Simulation summary

Ti8C5 (R-3m), at 4 GPa by PET-OMat-S (machine-learned potential) => atomic volume 12.2 Å³ per atom
TiS (P-6m2, No. 187) by GFN1-xTB (tight binding) => atomic volume 15.7 Å³ per atom [experimental value: TiS (R-3m): volume 14.86 Å³/atom (diffraction)]
BaSrZr2O6 (P4/mmm, No. 123) by rigid-ion Morse (force field) => atomic volume 14.6 Å³ per atom
ZrSe2 (Fm-3m) by r²SCAN+D3(BJ) => atomic volume 23.4 Å³ per atom
GeSi2 (P3m1, No. 156) by PBEsol => atomic volume 21.0 Å³ per atom
InB2Sb3 (P3m1, No. 156), at 1.5 GPa by r2SCAN => atomic volume 22.5 Å³ per atom
B2 CoGa, -3% biaxial strain in the (001) plane by r2SCAN => atomic volume 11.4 Å³ per atom [experimental value: unstrained CoGa (Pm-3m): volume 11.92 Å³/atom (diffraction)]
GaAlP2 (R3m, No. 160), +2.4% biaxial strain in the (0001) plane by LDA => atomic volume 20.6 Å³ per atom